1. YTl2BiSeS3 (Pm, no. 6): DFT-PBEsol softest optical mode frequency at q = 0 (negative if unstable) 33.41 1/cm
2. InAlS2 (I4/mcm, no. 140): AM05 softest optical mode frequency at q = 0 (negative if unstable) 53.38 1/cm
3. Ba2PdGe (R3m, no. 160): BEEF-vdW volume per atom 40.4 Å³ per atom
4. NaPd2H (Fd-3m, no. 227): optB88-vdW softest optical mode frequency at q = 0 (negative if unstable) 15.55 1/cm
5. Rb2HgGeSe4 (I-42m, no. 121): DFT-r2SCAN low-frequency dielectric constant 9.9
6. gallium(III) nitride (P4_2/mnm, no. 136), at 8 GPa: DFT-r2SCAN (remark: without LO-TO splitting) maximum zone-center phonon frequency (no LO-TO splitting) 790 1/cm; vs measured: GaN (F-43m) at ambient pressure: highest zone-centre phonon = 552 cm⁻¹
7. MgCu2SiS2Se2 (Fmm2, no. 42): DFT-r2SCAN unit-cell edge length a 7.804 Å, lattice parameter b 7.828 Å, unit-cell parameter c 10.55 Å, mass per unit volume 4.139 g/cm3, avg. NN distance rNN 2.261 Å
8. Cs3RbPd2Te4 (C2, no. 5), at 2 GPa: DFT-PBEsol (remark: doubtful) direction-averaged optical dielectric constant 7.859, static refractive index n(0) averaged over directions 2.803
9. YZn2Si (Amm2, no. 38), cell parameters taken from YZn2Ga: DFT-r2SCAN avg. NN distance rNN 2.617 Å, ⟨d⟩ from the Si site to its 5 NNs 2.634 Å
10. SrAl2Se4 (Cccm): DFT-r2SCAN volume per atom 27.1 Å³ per atom
11. CuPN2 (I-42d, no. 122), -1.6% (110) biaxial strain: DFT-PBEsol (remark: without LO-TO splitting) maximum zone-center phonon frequency (no LO-TO splitting) 1000 1/cm
12. NBrCl (P-1, no. 2), +0.8% (100) biaxial strain: HSE06+D3 volume per atom 30.1 Å³ per atom